DFT results

- CdHgZnSe₃ [Cm]: PET-OMAD-S (machine-learned potential) (remark: without LO-TO splitting) highest optical phonon frequency at Γ 211 cm-1
- InAlO3 [R-3c], on the lattice of YAlO3: MACE-MPA-0 (machine-learned potential) (remark: without LO-TO splitting) highest optical phonon frequency at Γ 649 cm-1
- CdSnSSe [P4/mmm], on the lattice of PbSnSSe: GGA-PBE (remark: without LO-TO splitting) highest optical phonon frequency at Γ 102 cm-1
- NbWS₄ [P6̄m2]: rVV10 (remark: without LO-TO splitting) highest optical phonon frequency at Γ 397 cm-1
- CdPbP₂ [P4̄m2], at 2 GPa: GGA-PBEsol (remark: without LO-TO splitting) highest optical phonon frequency at Γ 306 cm-1
- RbCdSb [P4/nmm], +2.4% biaxial strain in the (001) plane, other dimensions held: r²SCAN (remark: without LO-TO splitting) highest optical phonon frequency at Γ 131 cm-1
- ordered Ge₀.₁₂₅Si₀.₈₇₅ [P4̄m2], -3% biaxial strain in the (001) plane, other dimensions held: PET-MAD-S 1.6 (machine-learned potential) (remark: without LO-TO splitting) highest optical phonon frequency at Γ 540 cm-1
- Mo3Si [Fm-3m], on the lattice of Fe3Si: GGA-PBE (remark: without LO-TO splitting) highest optical phonon frequency at Γ 500 cm-1
- ordered In₀.₇₅Ga₀.₂₅S [Cmmm], on the lattice of In3GaSe4: GGA-PBEsol (remark: without LO-TO splitting) highest optical phonon frequency at Γ 193 cm-1
- WZ InP: GGA-PBE (remark: without LO-TO splitting) highest optical phonon frequency at Γ 315 cm-1 [expt.: InP (zincblende, F-43m): highest zone-centre phonon = 308.2 cm⁻¹ (4.2 K, quoted from earlier work)]
- TaNbV2O10 [Pm], +2.4% biaxial strain in the (100) plane: GGA-PBEsol (remark: without LO-TO splitting) highest optical phonon frequency at Γ 941 cm-1
- GaAl₂B₂N₅ [R3m], -3.6% uniaxial strain along [0001]: GGA-PBE (remark: without LO-TO splitting) highest optical phonon frequency at Γ 1191 cm-1
- KYTiO₄ [P4/nmm]: MACE-MPA-0 (machine-learned potential) (remark: without LO-TO splitting) highest optical phonon frequency at Γ 847 cm-1
- PbSnO₃ [P4mm]: vdW-DF (remark: without LO-TO splitting) highest optical phonon frequency at Γ 561 cm-1
- RbAuSe [Cmcm], +3% biaxial strain in the (001) plane: GGA-PBEsol (remark: without LO-TO splitting) highest optical phonon frequency at Γ 236 cm-1
- CaF₂ [Fm3̄m], +0.75% uniaxial strain along [110]: PBE+D3(BJ) (remark: without LO-TO splitting) highest optical phonon frequency at Γ 320 cm-1 [expt.: unstrained CaF2 (fluorite, Fm-3m): highest zone-centre phonon = 320 cm⁻¹ (Raman spectroscopy)]
- delta′-NbN [P6₃/mmc], +1% biaxial strain in the (0001) plane: r²SCAN (remark: without LO-TO splitting) highest optical phonon frequency at Γ 654 cm-1
- Co₂PdPt [P2₁/m]: EAM (force field) (remark: without LO-TO splitting) highest optical phonon frequency at Γ 260 cm-1
- ordered LaCl₁.₅Br₁.₅ [P6̄]: GGA-PBEsol (remark: without LO-TO splitting) highest optical phonon frequency at Γ 231 cm-1
- fluorite-type CoSi₂: GGA-PBE (remark: without LO-TO splitting) highest optical phonon frequency at Γ 332 cm-1
- SiGe [P-6m2], +0.8% uniaxial strain along [11-20]: Tersoff (force field) (remark: without LO-TO splitting) highest optical phonon frequency at Γ 505 cm-1 [expt.: Si0.5Ge0.5 (diamond-type random alloy, Fd-3m): highest zone-centre phonon = 490 cm⁻¹ (film, 300 K, Raman scattering)]
- SnO₂ [P4₂/nmc], at 2 GPa: GGA-PBE (remark: without LO-TO splitting) highest optical phonon frequency at Γ 691 cm-1 [expt.: SnO2 (rutile, P42/mnm) at ambient pressure: highest zone-centre phonon = 776 cm⁻¹ (single crystal, B2g, Raman)]
- Li₂PbGeSe₄ [I4̄]: PET-MAD-S 1.6 (machine-learned potential) (remark: without LO-TO splitting) highest optical phonon frequency at Γ 328 cm-1
- B1 AgF: LDA (remark: without LO-TO splitting) highest optical phonon frequency at Γ 214 cm-1 [expt.: zone-centre TO phonon = 176 cm⁻¹ (low temperature)]